Calculated properties

rhombohedral Ca3W2O9 (space group R-3c) by MACE-MPA-0 (machine-learned potential) => C11 142.6 GPa, C12 58.99 GPa, C13 14.55 GPa, C33 116.2 GPa, C44 -94.06 GPa
rhombohedral CaHgC2O6 (space group R-3) by mBJ => effective mass of electrons 1.10 mₑ
orthorhombic ordered In0.8Ga0.2Sb (space group Imm2) by PET-OMAD-S (machine-learned potential) => formation energy from the elements -0.08 eV atom⁻¹
β-quartz GeO2 (space group P6222) by HSEsol => calculated direct gap Eg,dir 5.208 eV [experiment: GeO2 (rutile, P42/mnm): optical gap = 5.35 eV (direct-allowed transition)]
tetragonal SiTi (space group I-4m2), at the lattice parameters of SiSn by DFT-r2SCAN => density of states within about 0.2 eV of the Fermi energy 0.400 states/eV per atom, mean magnitude of the group velocity on the Fermi surface 3.132 10⁵ m/s
monoclinic SnGe2Te3 (space group Cm) by DFT-PBE => V/N 29.7 A^3/atom
trigonal In2Ga3AlP6 (space group P3m1) by SevenNet-l3i5 (machine-learned potential) => formation energy from the elements -0.37 eV atom⁻¹
trigonal GeC5 (space group P3m1), (0001) biaxial strain, ε = -1.2% by DFT-PBEsol => cell length a 2.733 Å, c-axis length 6.906 Å, crystal density 4.930 g cm⁻³, average nearest-neighbor distance 1.586 Å, shortest center-to-vertex distance in the C coordination polyhedron 1.498 Å, longest C bond length in the first coordination shell 1.660 Å
η2-AlCu (space group C2/m), +2.4% biaxial strain in the (001) plane by PET-OMat-S (machine-learned potential) => V/N 14.3 A^3/atom [experiment: unstrained AlCu (C2/m): volume = 14.03 Å³/atom (diffraction)]
CuPt-ordered In0.5Ga0.5Sb, biaxially strained by +1.5% in the (0001) plane, cell otherwise fixed by DFT-PBEsol => average nearest-neighbor distance 2.718 Å, shortest center-to-vertex distance in the In coordination polyhedron 2.805 Å, longest In bond length in the first coordination shell 2.836 Å
monoclinic Ag (silver) (space group C2/m), (001) biaxial strain, ε = +1.2% by DFT (LDA) => density of states within about 0.2 eV of the Fermi energy 0.256 states/eV per atom, mean magnitude of the group velocity on the Fermi surface 14.41 10⁵ m/s, energy difference ΔE with respect to the unstrained lattice 1.566 meV/atom, avg. in-plane stress (+ = tension) 1.145 GPa
trigonal NbZr2O6 (space group P-3m1), biaxially strained by +3.6% in the (0001) plane, cell otherwise fixed by PET-OMat-S (machine-learned potential) => energy difference ΔE with respect to the unstrained lattice 41.56 meV/atom, avg. in-plane stress (+ = tension) 15.75 GPa